Li3Bi (P63/mmc) by DFT (PBE) (remark: doubtful) => static dielectric constant ε0 15
Hf2MoS8Ti, nanosheet by DFT (PBE) => N(E) within ~0.2 eV of EF 0.496 states/eV per atom, degree of spin polarisation around EF 6.89 %, maximum local spin moment 0.222 μ_B
hexagonal CErInNb (P6_3mc) by SevenNet-0 (machine-learned potential) => minimum optical phonon frequency ω_min at the Γ point (imaginary modes negative) 32.64 cm-1
hexagonal CFNaO3Zn (P-6m2) by DFT (PBE) => volume 12 Å^3/atom
monoclinic Co2Ge4NiPd (Pm), uniaxial strain ∥ [010]: +1% by DFT (PBEsol) => N(E) within ~0.2 eV of EF 0.318 states/eV per atom, ΔE vs. the undeformed cell 0.179 meV atom⁻¹, uniaxial stress (+ tensile, − compressive) 0.675 GPa
orthorhombic BiCa2O6Ta (Pmm2) by revPBE => enthalpy of formation -2.3 eV/atom
monoclinic C3Si5 (Cm), [001], [010] shear strain component = +0.75% by DFT-LDA => N(E) within ~0.2 eV of EF 0.108 states/eV per atom
Al2PAs (P3m1), -4.5% biaxial strain in the (11-20) plane by DFT (PBEsol) => minimum optical phonon frequency ω_min at the Γ point (imaginary modes negative) 39.68 cm-1
Nb2Mo2S5Se3, sheet, +2% biaxial strain in its plane by GFN1-xTB (tight binding) => N(E) within ~0.2 eV of EF 0.918 states/eV per atom, ΔE vs. the undeformed cell 6.986 meV atom⁻¹, average in-plane stress (tensile positive) 1.512 N/m
monoclinic PtSi4Ti3 (P2_1/m) by PET-MAD-S 1.6 (machine-learned potential) => volume 15 Å^3/atom
Ba3AsPO8 (R3m), +1.5% uniaxial strain along [0001] by r2SCAN meta-GGA => unit-cell edge length a 5.678 Å, cell parameter along the c axis 21.49 Å, calculated density 5.363 g/cm³, mean nearest-neighbor separation 1.870 Å, minimum distance from O to its nearest neighbors 1.541 Å, longest O–neighbour distance in the first coordination sphere 1.703 Å
WNb2VO8 (Pm) by DFT (PBEsol) (remark: doubtful) => N(E) within ~0.4 eV of EF 0.470 states/eV per atom
orthorhombic CoO7Sr3V (Aea2) by PBE+U => volume 13 Å^3/atom
orthorhombic Bi5In6Sb (Pmm2), (001) biaxial strain, ε = +2% by WC (remark: doubtful) => N(E) within ~0.4 eV of EF 0.344 states/eV per atom
tetragonal CuIr (P4/mmm) by DFT (PBE) => ρ0λ averaged over transport directions 4.520 10⁻¹⁶ Ω m², ab-plane ρ × λ 4.072 10⁻¹⁶ Ω m², c-axis resistivity–mean free path product 5.796 10⁻¹⁶ Ω m², isotropic Poisson ratio (VRH) 0.358, speed of sound (longitudinal, polycrystalline) 4.522 km s⁻¹, S-wave velocity of the polycrystalline material 2.129 km s⁻¹
Cu3Au-type Pt3Ti, lattice parameters set to VPt3 values by DFT (PBEsol) => second-order elastic constant C44 172.4 GPa, isotropic Poisson ratio (VRH) 0.303, speed of sound (longitudinal, polycrystalline) 5.151 km s⁻¹, S-wave velocity of the polycrystalline material 2.737 km s⁻¹, Debye temperature from elastic constants 373.7 K
kesterite CZGeSe, (100) biaxial strain, ε = -1.5% by DFT-LDA => volume 20 Å^3/atom; vs expt.: unstrained Cu2ZnGeSe4 (I-42m): volume 21.73 Å³/atom (diffraction)
HfZr3Si3Ge (Pm) by PET-OMat-S (machine-learned potential) (remark: without LO-TO splitting) => maximum zone-center phonon frequency (no LO-TO splitting) 378 cm-1
orthorhombic CoMnPt6 (Pmm2) by r2SCAN meta-GGA (remark: doubtful: it includes the strain energy of another functional's geometry) => enthalpy of formation -0.2 eV/atom
orthorhombic FeIP (Pmn2_1) by SevenNet-0 (machine-learned potential) => volume 18 Å^3/atom
monoclinic GeNiPdSi (Pm) by DFT-LDA (remark: doubtful: it includes the strain energy of another functional's geometry) => enthalpy of formation -0.5 eV/atom
AlSb (F-43m) by PBE0@PBE => calculated E_gap 2.4 eV; vs expt.: band gap 1.6 eV
cubic Ga3Te4 (Fd-3m) by PBE+D3 => enthalpy of formation -0.2 eV/atom
In2BP2As (P3m1) by r2SCAN meta-GGA => N(E) within ~0.2 eV of EF 0.047 states/eV per atom, Hill-averaged shear modulus GH 20.15 GPa, Hill-averaged Young's modulus 55.39 GPa, second-order elastic constant C11 84.17 GPa, second-order elastic constant C12 70.25 GPa, second-order elastic constant C13 45.65 GPa